cubic Cd2Bi intermetallic (Fd-3m, cubic) | PBE | V/N 26.1 Å³/atom
trigonal Ge2SbAsTe5 (P3m1, trigonal) | rev-vdW-DF2 | V/N 28.8 Å³/atom
rhombohedral TaLi2SbO6 (R-3, rhombohedral) | MACE-MPA-0+D3(BJ) (machine-learned potential) | V/N 10.6 Å³/atom
monoclinic cesium potassium chromium arsenide (CsKCr4As4) (C2/m, monoclinic), under 4 GPa pressure | PET-OMat-S (machine-learned potential) | V/N 19.6 Å³/atom
InAlPSb (R3m), -1% biaxial strain in the (0001) plane | CHGNet 0.3.0 (machine-learned potential) (remark: doubtful: it relaxed to a cell whose proportions differ from the given one's by over 8%) | V/N 26.2 Å³/atom
orthorhombic TiNiAl2 intermetallic (Pmc2_1, orthorhombic), under biaxial strain of +1% in the (100) plane | PBE | V/N 14.7 Å³/atom
trigonal indium scandium aluminum nitride (In4ScAlN6) (P3m1, trigonal), under 5 GPa pressure | LDA | V/N 13.8 Å³/atom
Ni8GeSi7 (Pm), +2.4% uniaxial strain along [001] | PBE | V/N 12.5 Å³/atom
t-HfO2, under 4 GPa pressure | PBE | V/N 11.0 Å³/atom; vs lab value: HfO2 (P21/c) at ambient pressure: volume 11.53 Å³/atom (diffraction)
orthorhombic titanium molybdenum chromium boride (TiMo2CrB4) (Amm2, orthorhombic), under biaxial strain of +2% in the (100) plane | PET-OMat-S (machine-learned potential) | V/N 10.2 Å³/atom
hcp Pt (P63/mmc) | PBE | V/N 15.8 Å³/atom; vs lab value: Pt (Fm-3m): volume 15.08 Å³/atom (diffraction)
zinc-blende BP (F-43m), -0.5% uniaxial strain along [111] | PBEsol | V/N 11.5 Å³/atom; vs lab value: unstrained BP (F-43m): volume 11.77 Å³/atom (diffraction)
K2Te (P63/mmc) | LDA | V/N 33.9 Å³/atom; vs lab value: K2Te (Fm-3m): volume 46.50 Å³/atom (diffraction)
orthorhombic ordered Sn0.25Ge0.75O2 (Immm, orthorhombic), -2.4% uniaxial strain parallel to [010] | PBEsol | V/N 10.0 Å³/atom
monoclinic H2CdTiO4 (Pm, monoclinic) | LDA | V/N 9.1 Å³/atom
Ni2PBr (P-4m2) | PET-OMat-S (machine-learned potential) | V/N 17.5 Å³/atom